Compound  Space group  System  experiment  Theory  Remark  Result
NaYSe2  P2/m  -  -  r2SCAN  -  mass per unit volume 4.47 g/cc; energy above the convex hull of competing phases 56 meV atom⁻¹; cohesive energy (E_coh) 4.50 eV/atom
Cs3NiO2(O2)  P-1, #2  -  -  r2SCAN+U  -  mass per unit volume 4.81 g/cc; energy above the convex hull of competing phases 34 meV atom⁻¹
KLaTi2O6  P4/mmm, #123  -  -  PBE  -  formation energy per atom -3.04 eV/atom
K2RuCl6  I4/mmm, #139  -  -  r2SCAN+rVV10  -  largest atomic magnetic moment 1.32 μB; J_s 0.00 T; FM stabilisation energy against the most favourable competing order -22 meV per magnetic atom
CdSnSeBr2  Cmcm, #63  gap: G0W0, wavelength: 589, thickness: 500  -  r2SCAN+rVV10 with independent particles and G0W0's gap, where absorption reaches 1 per μm  by direct transitions alone, 0.18 eV above the indirect gap  threshold energy hν for an absorption coefficient of 1 per micron 3.46 eV
CdMn3S4  Pmn21, #31  -  -  r2SCAN  -  formation energy per atom -1.03 eV/atom
CsSr3GeCl3  Pm-3m, #221  -  -  HSEsol  -  mean atomic volume 32.0 A^3/atom
CdV2O5Cl2  P21/m, #11  -  -  r2SCAN+rVV10  -  mass per unit volume 3.80 g/cc; cohesive energy (E_coh) 4.95 eV/atom; N(E_F) 0.08 per eV per atom
Li3Mo2N4  R-3m, #166  -  -  PBEsol, harmonic  -  softest optical mode frequency at q = 0 in GGA-PBEsol (negative if unstable) 79 1/cm; PBEsol wavenumber of the highest mode at q = 0 with no LO-TO correction 752 1/cm; min ω_ph(q) over cell-doubling q (PBEsol, < 0 if imaginary) 41 1/cm; largest imaginary phonon frequency from PBEsol (shown as negative, 0 if none) 0 1/cm; maximum lattice vibrational frequency at the PBEsol level 752 1/cm; average phonon frequency (PBEsol) 452 1/cm
Rb3AgC4  R-3m, #166  -  -  r2SCAN  -  mean atomic volume 27.9 A^3/atom
CsCu3O2  P-3m1, #164  -  volume 21.65 Å³/atom (diffraction)  PBE  -  mean atomic volume 22.4 A^3/atom
V2WB4  Immm, #71  -  -  PBE  -  net magnetization 0.00 Bohr magnetons per atom
ThCo2Be2  I4/mmm, #139  -  -  r2SCAN  -  formation energy per atom -0.15 eV/atom
FeVO4  I-4, #82  -  FeVO4 (phase I, P-1): band gap 2.1 eV  PBE+U  -  theoretical electronic band gap 2.30 eV
wurtsalt ZnZrN2  P3m1, #156  -  -  r2SCAN  -  mean atomic volume 12.3 A^3/atom
pyrolusite (MnO2)  -  -  -  r2SCAN  -  current spin polarization along the optimal direction 0.0 %; maximum altermagnetic spin splitting 0.00 eV; average altermagnetic spin splitting 0.000 eV; energy of the lowest non-altermagnetic order relative to the lowest altermagnetic order -2.4 meV per magnetic atom